| crystal | symmetry | measured | method | remark | mean atomic volume [Å³/atom] |
|---|---|---|---|---|---|
| Ca2Co2O5 | Pbam | Ca2Co2O5 (Pbcm): volume 12.01 Å³/atom (300 K, diffraction) | MACE-MPA-0 (machine-learned potential) | doubtful: it relaxed to a cell whose proportions differ from the given one's by over 8% | 11.9 |